We ran r²SCAN on MgPt2Al (space group P4/mmm, tetragonal) and found that its lattice constant a is 2.904 Å, its lattice constant c is 7.099 Å, its density is 12.24 g/cm³ and its mean distance to the nearest neighbour is 2.661 Å. We ran HSE06 on ZrGeO4 (space group Cmmm, orthorhombic) (pressurized to 2 GPa) and found that its lattice constant a is 6.485 Å, its lattice constant b is 6.641 Å, its lattice constant c is 3.053 Å, its density is 5.755 g/cm³, its mean distance to the nearest neighbour is 1.927 Å and its shortest distance from Ge to its first shell of neighbours is 1.869 Å. When NaLi2TaO4 (space group C2/m) is calculated with r²SCAN (remark: doubtful: two programs disagree under PBEsol), the lattice constant a is 10.53 Å and the mean distance from Li to its 6 nearest neighbours is 2.208 Å. When defect stannite ZnGa2Se4 (space group I-42m, tetragonal) is calculated with HSE06, the lattice constant a is 5.474 Å, the lattice constant c is 11.36 Å, the density is 5.082 g/cm³, the mean distance to the nearest neighbour is 2.437 Å and the mean distance from Se to its 3 nearest neighbours is 2.445 Å. In the lab, ZnGa2Se4 (defect chalcopyrite (uncertain)) shows a density of 5.21 g/cm³. We ran PBEsol on TiTaAl2 (space group P2/m, monoclinic) and found that its lattice constant a is 5.009 Å, its lattice constant b is 2.824 Å, its lattice constant c is 5.045 Å, its density is 7.094 g/cm³, its mean distance to the nearest neighbour is 2.814 Å and its β of the conventional cell is 111.9 °. We ran r²SCAN on wurtzite MgS and found that its lattice constant a is 4.022 Å, its lattice constant c is 6.446 Å, its density is 2.073 g/cm³, its mean distance to the nearest neighbour is 2.446 Å and its mean distance from S to its 4 nearest neighbours is 2.448 Å. In the lab, MgS (NaCl type, Fm-3m) shows a density of 2.66 g/cm³. We ran r²SCAN on Co2ZnGe (space group Cmmm) and found that its lattice constant a is 4.022 Å, its lattice constant b is 4.028 Å, its lattice constant c is 5.668 Å, its density is 9.253 g/cm³, its mean distance to the nearest neighbour is 2.436 Å and its mean distance from Ge to its 8 nearest neighbours is 2.412 Å. When MgIn2Cl4 (space group C2/m, monoclinic) is calculated with r2SCAN+rVV10, the lattice constant a is 12.52 Å, the lattice constant b is 3.697 Å, the lattice constant c is 8.209 Å, the density is 3.610 g/cm³, the mean distance to the nearest neighbour is 2.612 Å and the β of the conventional cell is 106.6 °. When InGaTe2 (space group R-3m) is calculated with r²SCAN, the lattice constant a is 4.281 Å, the lattice constant c is 20.98 Å, the density is 6.578 g/cm³ and the mean distance to the nearest neighbour is 3.010 Å. When Zr2AlC (space group R3m, rhombohedral) is calculated with r²SCAN, the lattice constant a is 3.307 Å, the lattice constant c is 22.04 Å, the density is 5.286 g/cm³, the mean distance to the nearest neighbour is 2.483 Å and the mean distance from Zr to its 3 nearest neighbours is 2.291 Å. Measurements on Zr2AlC (P63/mmc) find a density of 5.3 g/cm³ (theoretical density from lattice parameters). We ran r2SCAN+D3(BJ) on orthorhombic CuGeO3 (biaxially strained by -1% in the (001) plane) (remark: not the ground state) and found that its lattice constant a is 8.167 Å, its lattice constant b is 2.908 Å, its lattice constant c is 4.894 Å, its density is 5.264 g/cm³, its mean distance to the nearest neighbour is 1.786 Å and its shortest distance from Cu to its first shell of neighbours is 1.927 Å. Experiment gives CuGeO3 (orthorhombic, paramagnetic undimerized, Pmma) a = 4.796, b = 8.466, c = 2.94 Å (295 K, Pbmm setting, X-ray and neutron powder diffraction, on the paper's own axes). Experiment gives unstrained CuGeO3 (Pmma) a density of 5.11 g/cm³. When Pt2Al3 (space group P-3m1, trigonal) is calculated with r²SCAN, the lattice constant a is 4.209 Å, the lattice constant c is 5.195 Å, the density is 9.816 g/cm³ and the mean distance to the nearest neighbour is 2.514 Å. When it is measured, a = 4.207, c = 5.173 Å (Ni2Al3 type, powder XRD with LaB6 standard). When Pt2Al3 (phase not stated) is measured, the density is 9.862 g/cm³ (phase stable below 1794 K, X-ray). When KNa2Cu3P2 (space group R-3m, rhombohedral) is calculated with r²SCAN, the lattice constant a is 5.264 Å, the lattice constant c is 19.45 Å, the density is 3.605 g/cm³ and the mean distance to the nearest neighbour is 2.584 Å. When Heusler MgNi2Sb is calculated with r²SCAN, the lattice constant a is 6.111 Å, the density is 7.669 g/cm³, the mean distance to the nearest neighbour is 2.646 Å, the shortest distance from Ni to its first shell of neighbours is 2.646 Å and the longest distance from Ni to its first shell of neighbours is 2.646 Å. In experiments on it, a = 6.05 Å (L2_1). When ordered Mg0.5Cd0.5Te (space group P-4m2, tetragonal) (biaxially strained by +1.5% in the (001) plane) is calculated with r²SCAN, the lattice constant a is 4.681 Å, the lattice constant c is 6.348 Å, the density is 4.680 g/cm³, the mean distance to the nearest neighbour is 2.816 Å, the shortest distance from Cd to its first shell of neighbours is 2.852 Å and the longest distance from Cd to its first shell of neighbours is 2.852 Å. We ran r²SCAN on RbLiMgSe2 (space group I-4m2, tetragonal) and found that its lattice constant a is 4.296 Å, its lattice constant c is 14.23 Å, its density is 3.473 g/cm³, its mean distance to the nearest neighbour is 2.807 Å and its mean distance from Mg to its 4 nearest neighbours is 2.583 Å. We ran r²SCAN on In5AlAs3Bi3 (space group P3m1) and found that its lattice constant a is 4.498 Å, its lattice constant c is 22.10 Å, its density is 6.228 g/cm³, its mean distance to the nearest neighbour is 2.674 Å, its shortest distance from In to its first shell of neighbours is 2.642 Å and its longest distance from In to its first shell of neighbours is 2.918 Å. When YNi4Ge (space group Cmmm) is calculated with r²SCAN, the lattice constant a is 5.001 Å, the lattice constant b is 8.302 Å, the lattice constant c is 3.967 Å, the density is 7.993 g/cm³, the mean distance to the nearest neighbour is 2.477 Å and the mean distance from Ge to its 8 nearest neighbours is 2.418 Å. We ran HSE06 on AlGa2PAs2 (space group I-4m2, tetragonal) and found that its lattice constant a is 3.965 Å, its lattice constant c is 16.84 Å, its density is 4.355 g/cm³, its mean distance to the nearest neighbour is 2.419 Å and its mean distance from Al to its 4 nearest neighbours is 2.446 Å. We ran HSE06 on MgAgAs-type ScAuSn (pressurized to 4 GPa) and found that its lattice constant a is 6.383 Å, its density is 9.211 g/cm³, its mean distance to the nearest neighbour is 2.764 Å, its shortest distance from Sn to its first shell of neighbours is 2.764 Å, its longest distance from Sn to its first shell of neighbours is 2.764 Å and its change in volume is -3.573 %. In the lab, ScAuSn (MgAgAs type, F-43m) at ambient pressure shows a = 6.422 Å (X-ray powder diffraction). When YbHgSn (space group P63mc, hexagonal) is calculated with r²SCAN (remark: doubtful: two programs disagree under PBEsol), the lattice constant a is 4.824 Å and the lattice constant c is 7.661 Å. When gamma′-GaSe (space group R-3m, rhombohedral) (biaxially strained by -4.5% in the (0001) plane) is calculated with HSE06+D3, the lattice constant a is 3.602 Å, the lattice constant c is 25.05 Å, the density is 5.263 g/cm³, the mean distance to the nearest neighbour is 2.415 Å, the shortest distance from Ga to its first shell of neighbours is 2.415 Å and the longest distance from Ga to its first shell of neighbours is 2.440 Å. In the lab, unstrained GaSe (hexagonal) shows a density of 5.03 g/cm³ (300 K). We ran r²SCAN on NbSi2 (space group Cmcm) (-1.2% biaxial strain in the (001) plane) and found that its lattice constant a is 3.499 Å, its lattice constant b is 14.09 Å, its lattice constant c is 3.595 Å, its density is 5.588 g/cm³, its mean distance to the nearest neighbour is 2.510 Å and its shortest distance from Nb to its first shell of neighbours is 2.618 Å. In the lab, unstrained NbSi2 (hexagonal, P6222) shows a density of 5.7 g/cm³ (298 K). When Cs2ZnF5 (space group P4/mmm, tetragonal) (biaxially strained by +1% in the (001) plane) is calculated with r²SCAN, the lattice constant a is 6.491 Å, the lattice constant c is 4.106 Å, the density is 4.091 g/cm³, the mean distance to the nearest neighbour is 2.219 Å, the shortest distance from Cs to its first shell of neighbours is 3.104 Å and the longest distance from Cs to its first shell of neighbours is 3.245 Å.